Computed values

compound & space group & case & theory & remark & result & expt. \\
\hline
Sn8SSe5Te2 & Pm & - & rev-vdW-DF2 & - & formation enthalpy -0.43 eV per atom & - \\
rock-salt TiN & Fm-3m & - & WC & - & electronic density of states near the Fermi level (within about 0.4 eV) 0.414 states/eV per atom & - \\
Ge$_4$Te$_3$S & Pm$\bar{3}$m, no. 221 & - & GGA-PBE & - & Debye temperature from elastic constants 301.1 K & - \\
CdZnS$_2$ & P3m1, no. 156 & point defect $\mathrm{Au_{Cd}}$ (site 1 of 2), 12.5% Au & GGA-PBEsol & doubtful: the moment doesn't fit the electron count, so bands are partly filled on this k-mesh & net μ$_{spin}$ per cell 0.558 μ_B; maximum local spin moment 0.134 μ_B & - \\
orthorhombic BaPbO$_3$ & - & - & r²SCAN & - & formation enthalpy -1.96 eV per atom & - \\
AlNbN$_2$(11$\bar{2}$0) & R$\bar{3}$m, no. 166 & 8.6 Å film & GGA-PBE & - & electronic density of states near the Fermi level (within about 0.2 eV) 0.204 states/eV per atom & - \\
Cd3S2Se & Imm2 & (100) surface, 8.4 Å film & GGA-PBEsol & - & ionisation energy 5.89 eV & - \\
PdZnP$_4$ & Pc, no. 7 & point defect $\mathrm{Au_{Pd}}$, 1 in 4 & GGA-PBEsol & - & energy of substitution 1.42 eV & - \\
In$_2$GaSb$_2$As(010) & Cm, no. 8 & 9.0 Å film & GGA-PBE & - & theoretical minimum direct band gap 0.798 eV & - \\
CuPt-ordered InAlP2 & R3m & (11-20) surface, 8.0 Å film & r²SCAN+D3(BJ) & doubtful: it includes the strain energy of another functional's geometry & surface energy 0.95 J/m² & - \\
LaLuO3 & Pnma & (100) surface, 5.9 Å film & GGA-PBE & doubtful: it includes the strain energy of another functional's geometry & surface energy 1.00 J/m² & - \\
SrCd$_2$Sb$_2$ & P$\bar{3}$m1, no. 164 & - & PET-MAD-S 1.6 (machine-learned potential) & - & average volume per atom 30.7 Å³/atom & volume = 30.04 Å³/atom (diffraction) \\